DFT results

monoclinic KLiSnS2 (C2/m); PET-MAD-S 1.6+D3(BJ) (machine-learned potential); minimum optical phonon frequency ω_min at the Γ point (imaginary modes negative) 37.98 1/cm
monoclinic CSi2 (C2/m); GFN1-xTB (tight binding); mean atomic volume 14.4 Å3/atom
triclinic ZrAuCl6 (P-1); rVV10; minimum optical phonon frequency ω_min at the Γ point (imaginary modes negative) 53.03 1/cm
monoclinic Cs2Li2Cd2TeSe3 (C2); r2SCAN; mean atomic volume 30.3 Å3/atom
orthorhombic Fe2Co (Cmmm); MACE-MPA-0 (machine-learned potential); minimum optical phonon frequency ω_min at the Γ point (imaginary modes negative) 143.8 1/cm
monoclinic Cd6TeS5 (Cm); HSE06+D3(BJ); formation enthalpy -0.62 eV atom⁻¹
tetragonal CsCaP (P4/nmm), -0.5% biaxial strain in the (001) plane; r2SCAN (remark: without LO-TO splitting); highest-frequency Γ mode without LO–TO splitting 246 1/cm
hexagonal NaGeSb (P63mc), -1% biaxial strain in the (0001) plane; vdW-DF-cx; mean atomic volume 27.9 Å3/atom
tetragonal SrCuAsF (P4/nmm), +3.38% shear strain between [100] and [001]; HSE06 (remark: without LO-TO splitting); highest-frequency Γ mode without LO–TO splitting 285 1/cm
monoclinic MgLa2GeO6 (C2/m); MACE-MPA-0 (machine-learned potential) (remark: without LO-TO splitting); highest-frequency Γ mode without LO–TO splitting 652 1/cm
C16 FeZr2; HSE06; calculated band gap E_g 0.00 eV; vs experiment: band gap 0 eV (a metal, no gap)
rhombohedral Li2HfCl6 (lithium hexachlorohafnate) (R-3), -3% uniaxial strain along [11-20]; rVV10 (remark: without LO-TO splitting); highest-frequency Γ mode without LO–TO splitting 326 1/cm